ZnSnN2 [P-6m2]; PBE+D3 (remark: doubtful: it includes the strain energy of another functional's geometry); formation enthalpy: 0.7 eV atom⁻¹
Ba2TaIrO6 [P4/mmm]; LDA (remark: doubtful: it includes the strain energy of another functional's geometry); formation enthalpy: -2.7 eV atom⁻¹
Ga2NP [R3m]; GGA-PBE; formation enthalpy: -0.2 eV atom⁻¹
ZrSi3C2Ge2 [P3m1]; SevenNet-0 (machine-learned potential) (remark: doubtful: it includes the strain energy of another functional's geometry); formation enthalpy: 0.1 eV atom⁻¹
Pb2MgMoO6 [C2/m]; LAK (remark: doubtful: it includes the strain energy of another functional's geometry); formation enthalpy: -2.1 eV atom⁻¹
Ti4NiAl11 [P4mm]; GGA-PBE; formation enthalpy: -0.4 eV atom⁻¹
Ti2P [P-62m]; SevenNet-0 (machine-learned potential); formation enthalpy: -1.1 eV atom⁻¹
Pt4GePb [P-6m2]; PET-MAD-S 1.6 (machine-learned potential); formation enthalpy: -0.1 eV atom⁻¹
polar orthorhombic HfO2 [Pca2_1]; GGA-PBE; formation enthalpy: -3.4 eV atom⁻¹; vs experimental value: HfO2 (phase not stated): formation enthalpy -1113 kJ/mol (298 K)
Sc3FeSi3 [Pnma]; GGA-PBE; formation enthalpy: -0.8 eV atom⁻¹
LiPd2Mg [Fm-3m]; PET-OMat-S (machine-learned potential); formation enthalpy: -0.6 eV atom⁻¹
CoNi3Sn4 [R3]; RPBE (remark: doubtful: it includes the strain energy of another functional's geometry); formation enthalpy: 0.0 eV atom⁻¹
LaBiAl2O6 [P-3m1]; SevenNet-0 (machine-learned potential); formation enthalpy: -2.5 eV atom⁻¹
Ge2Au2Te5 [P3m1], P3m1 order with 14% unlike pairs; GGA-PBE (remark: doubtful: it includes the strain energy of another functional's geometry); formation enthalpy: 0.0 eV atom⁻¹
Mn3Si [Pm-3m]; GGA-PBEsol; formation enthalpy: -0.3 eV atom⁻¹; vs experimental value: Mn3Si (Fm-3m): formation enthalpy -103 kJ/mol (298 K)
alpha-TiO [C2/m]; SevenNet-l3i5 (machine-learned potential); formation enthalpy: -2.5 eV atom⁻¹; vs experimental value: formation enthalpy -2.812 eV/atom (298 K, Kubaschewski thermochemical tables)
MgSiSb2 [Pna2_1]; TPSS; formation enthalpy: 0.0 eV atom⁻¹
HfWTi2Si4 [Pm]; PET-MAD-S 1.6 (machine-learned potential); formation enthalpy: -0.6 eV atom⁻¹
rocksalt CdTe; GGA-PBEsol; formation enthalpy: -0.3 eV atom⁻¹; vs experimental value: CdTe (F-43m): formation enthalpy -24.3 kcal/mol (298 K)
ordered Ga0.5Al0.5N [P3m1], ordered P3m1 structure with 17% unlike-atom pairs; PBE+D3; formation enthalpy: -0.9 eV atom⁻¹
IrCuAl2 [P4/mmm]; GGA-PBE; formation enthalpy: -0.6 eV atom⁻¹
ordered Ni2Ge0.75Si0.25 [Pmm2]; GGA-PBEsol; formation enthalpy: -0.4 eV atom⁻¹
ordered WSe1.5Te0.5 [P-3m1], ordered P-3m1 structure with 6% unlike-atom pairs; PBE+D3(BJ); formation enthalpy: -0.4 eV atom⁻¹
ZrTi2Nb2N5 [R3m]; WC (remark: doubtful: it includes the strain energy of another functional's geometry); formation enthalpy: -1.6 eV atom⁻¹
HfTi3Si2Ge2 [Pm]; optB86b-vdW; formation enthalpy: -0.7 eV atom⁻¹
Ta4VN5 [I4/m]; SevenNet-l3i5 (machine-learned potential); formation enthalpy: -1.0 eV atom⁻¹
ordered In0.5Ga0.5Bi [P3m1]; GGA-PBE; formation enthalpy: 0.0 eV atom⁻¹
ordered HgS0.75Se0.25 [Pm]; PET-OMAD-S (machine-learned potential); formation enthalpy: -0.2 eV atom⁻¹
HfSe2 [Fm-3m]; GGA-PBE; formation enthalpy: -1.0 eV atom⁻¹
TaW2Mo3C6 [P3m1]; GGA-PBE; formation enthalpy: -0.2 eV atom⁻¹
HfZr3S8 [P4/mmm]; GGA-PBEsol; formation enthalpy: -1.3 eV atom⁻¹
Sn3S2Se [P-3m1]; GGA-PBE; formation enthalpy: -0.5 eV atom⁻¹